Simulation summary

crystal & symmetry & system & functional & remark & ω_max(Γ) [cm-1] & measured \\
\hline
InSnTe2 & P4/mmm, no. 123 & +1% biaxial strain parallel to (001) & DFT (r2SCAN) & without LO-TO splitting & 100 & - \\
Si5CGe4 & Imm2 & +0.5% biaxial strain in the (001) plane & DFT-PBEsol & without LO-TO splitting & 722 & - \\
Cd2SSe & P3m1 & - & DFT (r2SCAN) & without LO-TO splitting & 261 & - \\
Ta2NbCrV2C4 & Pm, no. 6 & - & MACE-MPA-0 (machine-learned potential) & without LO-TO splitting & 680 & - \\
rock-salt LiI & - & at a pressure of 4 GPa & PET-OMat-S (machine-learned potential) & without LO-TO splitting & 205 & LiI (Fm-3m): highest zone-centre phonon = 144 cm⁻¹ (film, far-infrared transmission) \\
PbFI & - & 2D form, -0.75% equibiaxial in-plane strain & DFT-PBE & without LO-TO splitting & 320 & - \\
MoOs2Al & Fm-3m & - & DFT-PBEsol & without LO-TO splitting & 333 & - \\
MgSnN2 & P3m1 & - & DFT (LDA) & doubtful; without LO-TO splitting & 675 & - \\
ordered Mg0.75Zn0.25S & Cm, no. 8 & - & DFT-PBE & without LO-TO splitting & 351 & - \\
ordered Ga0.8Al0.2Bi & I-4, no. 82 & - & PET-MAD-S 1.6 (machine-learned potential) & without LO-TO splitting & 270 & - \\
CuGaS2 & P4/mmm, no. 123 & ε = -2.4% along [001], all other strain components zero & PBE+D3(BJ) & without LO-TO splitting & 375 & unstrained CuGaS2 (chalcopyrite, I-42d): highest zone-centre phonon = 372 cm⁻¹ (Raman spectroscopy) \\
FeTi2CSn & P4/mmm & - & MACE-MPA-0 (machine-learned potential) & not the ground state; without LO-TO splitting & 652 & - \\